SrCeO3 in its perovskite form, Pnma phase, no external stress, a ≤ b ≤ c in pseudocubic notation by DFT (PBEsol) -> lattice constant a 4.273 Å, lattice constant b 4.280 Å, lattice constant c 4.280 Å, volume per formula unit 78.26 Å³
cubic zinc-blende AlN with 4.17% of the cations substituted by Mg and 2.08% by V, zero external stress, random alloy modelled by one Al45Mg2VN48 SQS by r²SCAN+rVV10 (remark: not checked against measurements) -> lattice constant a 4.381 Å
Ca and V co-doped wurtzite AlN (16.7% and 8.33% of cation sites, respectively), zero external stress, random alloy modelled by one Al36Ca8V4N48 SQS by r²SCAN+rVV10 (remark: not checked against measurements) -> lattice constant a 3.218 Å, lattice constant c 5.097 Å
wurtzite AlN doped with 8.33% La on the cation sites, (0001) film, biaxial strain ε = -2%, one quasi-random cation arrangement in an Al44La4N48 cell by r²SCAN+rVV10 (remark: not checked against measurements) -> lattice constant a 3.116 Å, lattice constant c 5.139 Å
Ruddlesden-Popper-type Sr3Ti2O7 with lead substituting for 2 of the strontium atoms in 2 formula units, lowest arrangement found, stress-free, space group P-1, the ideal Ruddlesden-Popper cell's axes a ≤ b by DFT (PBEsol) (remark: not checked against measurements) -> lattice constant a 3.881 Å, lattice constant b 3.917 Å, lattice constant c 20.447 Å, volume per formula unit 155.32 Å³, mean bond angle at the anions that join octahedra 171.9 degrees, largest deviation of a cell angle from 90° 1.9 degrees
wurtzite ZnO doped with 50% Mg on the cation sites, (0001) film, biaxial strain ε = -1%, one quasi-random cation arrangement in a Zn24Mg24O48 cell by DFT (PBEsol) (remark: not checked against measurements) -> lattice constant a 3.222 Å, lattice constant c 5.211 Å
layered hexagonal phase of ZnO with a beryllium cation fraction of 33.3%, constrained to stay flat, zero external stress, random alloy modelled by one Zn32Be16O48 SQS by DFT (r2SCAN) (remark: not checked against measurements) -> lattice constant a 3.145 Å, lattice constant c 4.771 Å
L21 GaHfNi2 by DFT (r2SCAN) -> lattice constant a 6.023 Å [measured: a = 6.045 Å (diffraction)]